Compound; Space group; System; Method; Remark; Result; experiment
Hf3 Pd1 Ru2; -; thin film exposing the (101) face, about 12 Å thick ({310} on the underlying cubic axes), with Fe for the outermost Ru; DFT-HSE06; doubtful; work function Φ 3.86 eV; -
Cd2 Hg2 Mg1 Te5; Cm; Zn replacing Hg (site 1 of 2), 1 in 6; DFT-PBEsol; -; substitution energy -0.48 eV; -
RuFeIr3; C2/m; (100) surface, 9.7 Å film; DFT-PBEsol; -; "average nearest-neighbor distance 2.549 Å; slab thickness between the outermost nuclei 8.789 Å; minimum interatomic distance 2.517 Å"; -
C6 Cr1 Mo5; Imm2; S replacing C (next to 1 Cr and 5 Mo), 1 in 12; r2SCAN-L; -; mean density of states in a window of roughly ±0.4 eV centred on EF 0.263 states/eV per atom; -
Cd1 Cl4 Cu1 H8 O4; P-1; -; BEEF-vdW; -; largest local spin magnetic moment μ_spin 0.573 Bohr magnetons; -
As1 Bi2 Sb1 Sc4; P2/m; neutral Sc vacancy (next to 2 As, 3 Bi and 1 Sb), 32-atom cell, from the pure elements; DFT-r2SCAN; -; formation energy E_f 3.67 eV; -
Ru2GeSi; Fm-3m; (110) surface, 8.4 Å film; DFT-r2SCAN; -; theoretical band-gap energy 0.00 eV; bulk RuSi0.5Ge0.5 (alloy, P213): band gap 0.2 eV (electrical transport)
Rh4Zn2SnSi; P4/mmm; Bi substituting for Sn, 1 in 4; r2SCAN+D3(BJ); -; substitution energy 1.73 eV; -
Sc8 Si1; I4/mmm; -; DFT-r2SCAN; -; mean density of states in a window of roughly ±0.4 eV centred on EF 1.506 states/eV per atom; -
Au8 Ge1; I4/mmm; (110)-oriented surface, 12.3 Å film; DFT-PBEsol; -; mean density of states in a window of roughly ±0.2 eV centred on EF 0.317 states/eV per atom; -
Cu2 Ge1 Hg1 S2 Se2; Fmm2; (110)-oriented surface, 14.0 Å film; DFT (LDA); -; work function Φ 5.11 eV; -
2H-moly disulfide; -; Ge replacing Mo, 1 in 8; PET-OMat-S (machine-learned potential); doubtful: it includes the strain energy of another functional's geometry; substitution energy 4.74 eV; -